Simulation summary

MACE-MPA-0 (machine-learned potential) gives hexagonal AgCu7 (space group P-6m2) an atomic volume of 12.9 Å³/atom.
DFT (PBEsol) gives trigonal Zn2SrSb2 (space group P-3m1) (+2.4% strain applied along the [1-100] axis) an atomic volume of 26.8 Å³/atom. When unstrained Zn2SrSb2 (P-3m1) is measured, the volume is 27.06 Å³/atom (diffraction).